Calculated properties

Formula & Symmetry & Case & Functional & Remark & Result & measured \\
\hline
Sc2AlGaO6 & R3 & - & DFT (PBE) & doubtful: it includes the strain energy of another functional's geometry & formation energy -2.90 eV atom⁻¹ & - \\
Ra & - & (110) film, about 11 Å thick, with Mo for the outermost Ra & DFT-LDA & - & net magnetization 0.00 Bohr magnetons per atom & - \\
Ga4Al4N5P3 & Pm & - & revPBE & doubtful: it includes the strain energy of another functional's geometry & formation energy -0.53 eV atom⁻¹ & - \\
TaWN$_{2}$ (tantalum tungsten nitride) & P$\bar{6}$m2, #187 & (11$\bar{2}$0) face, 7.2 Å film & PET-MAD-S 1.6 (machine-learned potential) & - & surface formation energy 2.39 J/m² & - \\
SnSTe & P3m1, #156 & - & r²SCAN+D3(BJ) & - & DOS within ~0.2 eV of E$_{F}$ 0.225 states/eV per atom & - \\
diamond cubic Si & - & (001) face, 12.2 Å film, hydrogen-capped & DFT (PBEsol) & - & calculated direct band gap 0.975 eV & bulk Si (Fd-3m): smallest direct gap = 3.48 eV \\
Bi2Sb2S3Te3 & C2/m & sheet, 2 layers & PBE+D3(BJ) & - & mean nearest-neighbour distance 2.827 Å; geometric thickness (center to center of the outermost atoms) 17.14 Å; average interlayer spacing 9.802 Å & - \\
ZrNa$_{4}$CO$_{6}$ & C2, #5 & (100) face, 14.0 Å film & DFT-LDA & - & ionization energy 4.75 eV & - \\
NaScPd2 & P4/mmm & - & DFT (PBE) & without LO-TO splitting & highest Γ-point phonon frequency 229 1/cm & - \\
TiSnSe4 & Imma & (110) surface, 5.2 Å film & DFT (r2SCAN) & - & electron affinity 5.11 eV & - \\
Zn$_{2}$GeP$_{2}$Cl$_{2}$ & C2, #5 & - & MACE-MPA-0+D3(BJ) (machine-learned potential) & - & formation energy -0.33 eV atom⁻¹ & - \\
CdHgSTe & P3m1 & (11-20) surface, 6.5 Å film & RPBE & - & electron affinity 3.61 eV & - \\
ordered PdGe$_{0.5}$Si$_{0.5}$ & Pmc2$_{1}$, #26 & (010) face, 18.8 Å film & DFT (r2SCAN) & - & electron work function 4.35 eV & - \\
CdMgCa$_{2}$N$_{2}$I$_{2}$ & Cmm2, #35 & neutral Mg-on-Cd antisite defect, 32-atom cell & DFT (PBE) & - & calculated largest energy gap near the Fermi level 0.589 eV; calculated electronic gap between occupied and empty levels 0.589 eV & - \\
CdO (cadmium oxide) & Fm$\bar{3}$m, #225 & (001) face, 7.1 Å film & DFT (r2SCAN) & - & calculated direct band gap 1.609 eV & CdO (Fm-3m): smallest direct gap = 2.22 eV (polycrystal, optical, degenerate n-type, annealed at 800 C, Burstein-shifted, photocurrent spectroscopy) \\
HfNi$_{2}$Si$_{2}$ (hafnium nickel silicide) & I4/mmm, #139 & (100) face, 3.8 Å film & DFT (PBE) & - & electron work function 4.43 eV & - \\
ordered In$_{0.5}$Al$_{0.5}$N & Pmc2$_{1}$, #26 & (010) face, 11.6 Å film & PBE0@PBE & - & electron affinity 3.68 eV & - \\
B3 AlSb & - & (110) face, 6.6 Å film & DFT-LDA & - & electron work function 5.11 eV & work function = 4.86 eV ((110) face) \\
Sr$_{2}$ZnWO$_{6}$ (strontium zinc tungsten oxide) & Fm$\bar{3}$m, #225 & - & DFT (PBEsol) & - & calculated energy band gap 2.89 eV & - \\
Ca4Hf3ZrS12 & Pm & - & DFT (r2SCAN) & - & conduction-band effective mass 0.51 m_0 & - \\
FeB-type HfSi & - & (001) face, 7.9 Å film & DFT (PBE) & - & calculated energy band gap 0.00 eV & - \\
CaCo$_{2}$P$_{2}$ (calcium cobalt phosphide) & I4/mmm, #139 & (100) face, 5.7 Å film & DFT (PBEsol) & - & surface formation energy 1.61 J/m² & - \\
L12 Pd$_{3}$Sc & - & neutral Sc-site vacancy, 32-atom cell, Pd-rich & PET-OMat-S (machine-learned potential) & - & energy of formation 1.20 eV & - \\
ordered CuS$_{0.5}$Te$_{0.5}$ & P4mm, #99 & isolated sheet, 2 layers & PBE+D3(BJ) & doubtful & electron work function 4.83 eV & - \\
umangite (Cu$_{3}$Se$_{2}$) & - & (100) face, 9.4 Å film & DFT (PBEsol) & - & DOS within ~0.2 eV of E$_{F}$ 0.674 states/eV per atom & - \\
SrCaSi (strontium calcium silicide) & Pnma, #62 & - & B3LYP & - & calculated largest energy gap near the Fermi level 1.399 eV; calculated electronic gap between occupied and empty levels 1.399 eV & - \\
zircon-type BNbO$_{4}$ & - & neutral B-site vacancy, 36-atom cell & optB86b-vdW & doubtful: the moment doesn't fit the electron count, so bands are partly filled on this k-mesh & net spin magnetisation per cell 2.852 μB; max. atomic spin moment m$_{s}$ 0.462 μB & - \\
GaTlSeTe & P4/mbm, #127 & (100) face, 12.7 Å film & DFT (PBE) & - & electron affinity 4.78 eV & - \\
intermetallic In$_{2}$Bi & P$\bar{6}$m2, #187 & (11$\bar{2}$0) face, 13.6 Å film & DFT (PBEsol) & - & DOS within ~0.2 eV of E$_{F}$ 0.516 states/eV per atom & - \\
intermetallic W$_{2}$Mo & I4/mmm, #139 & (001) face, 4.7 Å film & WC & doubtful: it includes the strain energy of another functional's geometry & surface formation energy 4.60 J/m² & - \\
trigonal Se & P3221 & I substituting for Se, 1 in 27 & r²SCAN+D3(BJ) & - & energy of substitution 0.85 eV & - \\
Sb2S3 & - & sheet & DFT (r2SCAN) & - & ionization energy 5.65 eV & - \\